VASP (LDA) gives the Tl recoil in GaAs under +2.5% strain a threshold displacement energy of 10.4 eV, a threshold electron beam energy for displacement damage of 606 keV, a formation energy of the Frenkel defect of 4.88 eV and a defect-pair relaxation volume V_rel of 1.09 Å3.
DFT-HSE06 gives CsCl-type SrTe (Pm-3m) a calculated band gap of 1.06 eV. When SrTe (Fm-3m) is measured, the smallest direct gap is 3.6 eV (optical spectroscopy).
DFT-r2SCAN gives Pb2CdF6 (P21/c) a net magnetic moment μ of 0.00 μ_B/atom.
DFT-r2SCAN predicts that Rb2BeGeO4 (I-4) has an energy gain upon hole self-trapping of 0.63 eV and an energy of the self-trapped hole level above the valence band maximum of 1.77 eV.
DFT-r2SCAN gives MoS2: monolayer MoS2 with 2 O and 2 H added, and 2 S removed, structure 6eaf90 a relative energy (starting structure = 0) of -3.71 eV.
DFT-r2SCAN gives Si: silicon with 2 C added and 4 Si removed, in charge state −2, structure aeb0fd a relative energy (starting structure = 0) of -2.63 eV.
DFT-r2SCAN gives LaCuSi (I41md) a calculated band gap of 0.00 eV.
DFT-r2SCAN gives MgZrN2 (I41/amd) a crystallographic density Dx of 5.21 g/cm³, an E_hull (compound itself excluded from the hull) of -112 meV atom⁻¹ and a cohesive energy of the solid of 5.85 eV per atom.
G0W0@r2SCAN predicts that Li2SnTeO6 (Pnn2) has a calculated Eg^QP (G₀W₀) of 5.12 eV. In the lab, Li2SnTeO6 (Pnn2) shows a band gap of 4.0 eV.
the free ion's multiplets gives NpBi2 (P21/m) a 300 K effective moment of the f-block ion in the free-ion limit of 2.9 μ_B.
VASP (PBEsol) predicts that WS2 with 30% MoS2, doped with 10^16.2 cm⁻³ Nb, grown at 900 °C with anion share 1 and 10^−4 bar of hydrogen, annealed at 550 °C (remark: hydrogen from H2 or its compound with the anion, whichever gives it the lower chemical potential; in holes, at the solubility limit) has a log10 doping limit (cm⁻³) of 20.75.
DFT-r2SCAN predicts that In2CrGeO8 (Amm2) has a net magnetic moment μ of 0.00 μ_B/atom.
DFT-r2SCAN predicts that orthorhombic SmCoO3 (remark: 4f moments left out) has a net magnetic moment μ of 0.00 μ_B/atom.
DFT-r2SCAN predicts that Rh2SnGe (Pmmn) (no spin) has a ΔEf of -0.54 eV per atom.
DFT-r2SCAN gives α-Zr2N2S a ΔEf of -1.97 eV per atom.
DFT-r2SCAN predicts that Ba2PdAu (Pmn21) has a ΔEf of -0.69 eV per atom.
DFT-HSE06 gives AuAlI4 (I-4) a calculated band gap of 3.42 eV.
r2SCAN+rVV10 predicts that the (001) surface of Tl5Se2Br (I4/mcm) has an ionization energy (IE) calculated with a semilocal XC functional of 4.16 eV and an electron affinity (semilocal DFT) of 3.75 eV.
DFT-HSE06 gives Ba3Y2O5Se (Pmm2) a calculated smallest direct band-gap energy Eg,dir of 3.74 eV.
Our DFT code (r2SCAN) predicts that CdTe grown at 300 °C (anion share 0.8) with Ag at a doping level of 10^20.7 cm⁻³ (remark: in holes, at the solubility limit) has a log10 doping limit (cm⁻³) of 18.48.
PET-MAD corrected by r2SCAN, by classical dynamics predicts that Cu2ZrGeS4 (C2/m) (element: Cu, temperature: 600, vacancies: 0) (remark: an upper limit) has a log₁₀ of the 600 K Cu self-diffusivity D* (defect-free lattice, may be an upper limit) of -6.17 log₁₀ of cm²/s and a log₁₀ of the MD-simulated 600 K Cu ionic conductivity σ (defect-free lattice, DFT-corrected machine-learning potential, may be an upper limit) of -1.48 S/cm.
DFT (LDA) predicts that TiCr4Ge3 (I4/mcm) has a calculated band gap of 0.00 eV.
r2SCAN+rVV10 predicts that the (100) surface of β-NbON has an electron affinity (semilocal DFT) of 5.26 eV and an ionization energy (IE) calculated with a semilocal XC functional of 7.22 eV.
DFT-r2SCAN predicts that Mo5SiB2 (I4/mcm) has a ΔEf of -0.42 eV per atom.